Computed values

## tetragonal CaTiB4C4 (space group P4/m, no. 83)
LAK results
calculated Eg: 0.00 eV

## PbBiFeTiO6 (space group Imm2), -1.5% biaxial strain in the (100) plane, other dimensions held
DFT (LDA) results
calculated Eg: 0.61 eV

## FeSe (space group P4/nmm), -1.5% biaxial strain in the (001) plane, other dimensions held
DFT (LDA) results
remark: doubtful
calculated Eg: 0.00 eV

## hexagonal SiSn (space group P63mc, no. 186), under biaxial strain of +0.5% in the (0001) plane
TPSS results
remark: doubtful: the gap is so narrow that the bands may be crossed or inverted
calculated Eg: 0.12 eV

## rhombohedral Ag2ClBr (space group R-3m, no. 166)
B3LYP results
calculated Eg: 2.50 eV

## trigonal CdMg3S3Te (space group P3m1, no. 156), biaxially strained by +2% in the (0001) plane, cell otherwise fixed
WC results
calculated Eg: 0.90 eV

## hexagonal Ni4MgGe (space group P-6m2, no. 187)
DFT-r2SCAN results
calculated Eg: 0.00 eV

## HfZr7N8 (space group C2/m), -2.25% biaxial strain in the (001) plane
DFT-r2SCAN results
calculated Eg: 0.00 eV

## monoclinic BaCdOSe (space group Pm, no. 6), lattice parameters set to BaHgOSe values
DFT-PBE results
calculated Eg: 0.41 eV

## trigonal InAlPAs (space group P3m1, no. 156)
HSEsol results
calculated Eg: 1.40 eV

## orthorhombic SnSi7 (space group Amm2, no. 38)
DFT-HSE06 results
calculated Eg: 0.74 eV

## cubic Mg2Si (space group Fm-3m, no. 225)
DFT-HSE06 results
calculated Eg: 0.58 eV
experiment: band gap 0.78 eV (antifluorite, indirect, extrapolated to 0 K, electrical measurements)

## 2H-WSSe (space group P63mc), +2% biaxial strain in the (0001) plane
DFT (LDA) results
calculated Eg: 0.75 eV
experiment: WSSe (P3m1): optical gap 1.84 eV (film, 1 layer, photoluminescence band centre)

## trigonal Hf5S2Se8 (space group P-3m1, no. 164), under biaxial strain of +1.5% in the (0001) plane
HSE06@PBE results
calculated Eg: 1.22 eV
experiment: unstrained HfS0.4Se1.6 (alloy, CdI2-type layered hexagonal, P-3m1): band gap 1.35 eV (300 K, optical absorption)

## monoclinic MoCrSi2 (space group P21, no. 4), biaxially strained by +1.6% in the (100) plane, cell otherwise fixed
TPSS results
calculated Eg: 0.00 eV

## tetragonal Pb2TiRuO6 (space group I4/m, no. 87)
DFT-r2SCAN results
calculated Eg: 0.00 eV

## Al3As2Sb (space group P3m1), +1.5% biaxial strain in the (10-10) plane
DFT-HSE06 results
calculated Eg: 1.28 eV

## ReMoO6 (space group P4/mmm), -2% biaxial strain in the (001) plane
DFT-PBEsol results
calculated Eg: 0.00 eV

## trigonal Cu2AsBr (space group P3m1, no. 156), -1.5% uniaxial deformation along [11-20]
PBE+D3(BJ) results
calculated Eg: 0.00 eV

## cubic CeZrNi4 (space group F-43m, no. 216)
LAK results
calculated Eg: 0.00 eV

## rhombohedral AsSbSe2Te (space group R3m, no. 160)
GW (G0W0@PBEsol) results
remark: doubtful: the k-points may have missed a band edge, or a crossing of bands
calculated Eg: 0.44 eV

## monoclinic V5O12 (space group C2, no. 5), lattice parameters set to Nb5O12 values
DFT-r2SCAN results
calculated Eg: 0.18 eV

## hexagonal Ir2GaSb (space group P-6m2, no. 187)
SCAN results
calculated Eg: 0.00 eV

## rhombohedral KNa4LiSb2 (space group R-3m, no. 166)
HSE03 results
calculated Eg: 0.74 eV

## LaTiNO2 (space group Imma)
DFT-PBEsol results
calculated Eg: 0.96 eV

## Ag5Ti2F13 (space group C2/m), +1.5% biaxial strain in the (001) plane
DFT-HSE06 results
calculated Eg: 3.63 eV

## orthorhombic Au2TaNbS6 (space group Pmc21, no. 26)
DFT-HSE06 results
calculated Eg: 0.91 eV

## Ti3Mo3Al2C4 (space group P3m1), +2% biaxial strain in the (10-10) plane
DFT-PBEsol results
calculated Eg: 0.00 eV

## NaSe2NbO7 (space group Cmcm)
DFT-HSE06 results
calculated Eg: 3.61 eV

## orthorhombic ScNbO4 (space group Cmmm, no. 65), -1.5% uniaxial deformation along [010]
DFT-PBE results
calculated Eg: 2.12 eV
experiment: ScNbO4 (P2/c): optical gap 4.8 eV (from a fit with excitons, not a Tauc plot, at room temperature, by diffuse reflectance, on a powder)

## orthorhombic Ge2SSe (space group Pmn21, no. 31)
GW (G0W0@PBE) results
calculated Eg: 1.07 eV
experiment: Ge2SSe (alloy, Pnma): band gap 1.38 eV (polarised absorption and photoreflectance)

## tetragonal TiMoN (space group I41md, no. 109), uniaxial [100] strain of +2.4%, laterally clamped
SCAN results
calculated Eg: 0.00 eV